Task: estimate the HSE06 hybrid DFT result for orthorhombic GaZnSr6 (Cmmm).
Answer: calculated bandgap 0.00 eV

Q: What does SevenNet-0+D3(BJ) (machine-learned potential) give for Kr (P63/mmc) (+2% uniaxial strain along [1-100], other dimensions held) (remark: without LO-TO splitting)?
A: The ω_max(Γ) is 40 cm⁻¹.

Q: What does MACE-MPA-0 (machine-learned potential) give for tetragonal AuK5O2Se (P4/mmm)?
A: The V/N is 29.0 Å³ per atom.

Task: estimate the r2SCAN meta-GGA result for hexagonal Zr3W2N5 (P-6m2) (at the lattice parameters of W2Mo3N5).
Answer: nearest-neighbor distance averaged over all atoms 2.144 angstrom and mean bond length between the Zr site and its 6 nearest neighbours 2.256 angstrom

Task: estimate the HSE06 hybrid DFT result for tetragonal PtS (P42/m).
Answer: calculated bandgap 1.24 eV
Measurements on PtS (P42/mmc) find a band gap of 0.64 eV (thermal gap).

Task: estimate the OFR2 result for tetragonal Nb3P2 (P4/mbm).
Answer: enthalpy of formation -0.78 eV/atom

Q: What does DFT-LDA give for tetragonal GaCd2CuS4 (I-42m) (uniaxial strain ε = -1% along [001])?
A: The calculated smallest direct gap is 0.704 eV.

Task: estimate the SCAN+rVV10 result for β-As2Te3 (R-3m) (uniaxial strain ε = +1.6% along [0001]).
Answer: V/N 27.9 Å³ per atom
When unstrained As2Te3 (C2/m) is measured, the volume is 28.25 Å³/atom (diffraction).

Task: estimate the rev-vdW-DF2 result for orthorhombic BTe (Fmm2).
Answer: calculated bandgap 1.22 eV

Q: What does HSE06 hybrid DFT give for chalcopyrite-type CuPN2 ((100)-plane biaxial strain: +1.6%)?
A: The calculated smallest direct gap is 3.748 eV, the ΔE vs. the undeformed cell is 5.213 meV atom⁻¹ and the mean biaxial stress (tension positive) is 5.617 GPa.

Q: What does HSE06 hybrid DFT give for hexagonal CuPtSr2 (P63/mmc)?
A: The average DOS within approximately ±0.2 eV of the Fermi level is 0.646 states/eV per atom.

Task: estimate the PBEsol+DMFT result for rhombohedral Ni2AgIO6 (R3) ((0001)-plane biaxial strain: -1%) (remark: not the ground state).
Answer: largest screened d-shell local moment in the paramagnetic phase 1.906 Bohr magnetons and largest instantaneous d-shell magnetic moment 1.935 Bohr magnetons

Q: What does DFT-LDA give for PdIn (Pm-3m) (+3.6% biaxial strain in the (110) plane) (remark: doubtful)?
A: The Fermi velocity averaged over the Fermi surface is 9.548 10⁵ m/s.

Q: What does HSE06 hybrid DFT give for hexagonal CrSi2?
A: The V/N is 11.4 Å³ per atom.
Measurements on CrSi2 (P6222) find a volume of 12.02 Å³/atom (diffraction).

Q: What does HSE06+D3 give for triclinic C8H26Al2N4 (P-1) (at 3 gigapascals)?
A: The V/N is 7.0 Å³ per atom.

Task: estimate the AK13 result for tetragonal CuBa2Si2O7 (P-421m) (at 2 gigapascals).
Answer: largest atomic spin magnetic moment 0.683 Bohr magnetons

Task: estimate the HSE06 hybrid DFT result for monoclinic W2MnMgO8 (P2) (FM configuration).
Answer: total magnetic moment per atom 0.42 Bohr magnetons per atom

Q: What does HSE06 hybrid DFT give for trigonal ZrNbSTe3 (P3m1) (at the lattice parameters of NbPtSTe3)?
A: The calculated bandgap is 0.00 eV.

Task: estimate the DFT (PBEsol) result for K5CuO2Te (P4/mmm).
Answer: V/N 28.2 Å³ per atom

Task: estimate the DFT (PBEsol) result for orthorhombic Ga2TiTa5C2 (Amm2).
Answer: average DOS within approximately ±0.2 eV of the Fermi level 0.449 states/eV per atom, Voigt–Reuss–Hill shear modulus 106.2 GPa, VRH-averaged elastic modulus E 274.5 GPa, Poisson's ratio from the Hill-averaged bulk and shear moduli 0.293, polycrystalline longitudinal sound velocity 5.281 km/s and polycrystalline shear wave velocity 2.859 km/s

Task: estimate the MS-B86bl result for trigonal MoTi3HfTe10 (P3m1).
Answer: average DOS within approximately ±0.4 eV of the Fermi level 0.500 states/eV per atom

Q: What does r2SCAN meta-GGA give for tetragonal Hf2LaMg3 (P4/mmm)?
A: The volumetric mass density is 6.569 g/cm3, the nearest-neighbor distance averaged over all atoms is 3.136 angstrom, the a-axis lattice constant is 3.199 angstrom, the unit-cell edge length c is 14.05 angstrom and the mean bond length between the Hf site and its 13 nearest neighbours is 3.237 angstrom.

Task: estimate the optB88-vdW result for MgLaYAl (F-43m).
Answer: average DOS within approximately ±0.4 eV of the Fermi level 0.748 states/eV per atom

Q: What does MS1 give for triclinic CrGe2F6 (P-1)?
A: The total magnetic moment per atom is 0.44 Bohr magnetons per atom.